[r2SCAN+rVV10] CuInTe2 in I-42d: mean atomic volume = 29.8 Å³/atom [experiment: volume = 29.33 Å³/atom (diffraction)]
[r²SCAN] CrₓTi₁₋ₓB₂ (x = 0.5) in P6/mmm, randomly mixed alloy: mean atomic volume = 8.2 Å³/atom
[r2SCAN+rVV10] AlTbSr₂Se₅ in Cmc2₁: mean atomic volume = 26.7 Å³/atom
[r²SCAN] Nb₃Te₀.₇₅Pt₀.₂₅ in Pm3̄n, randomly mixed alloy: mean atomic volume = 18.1 Å³/atom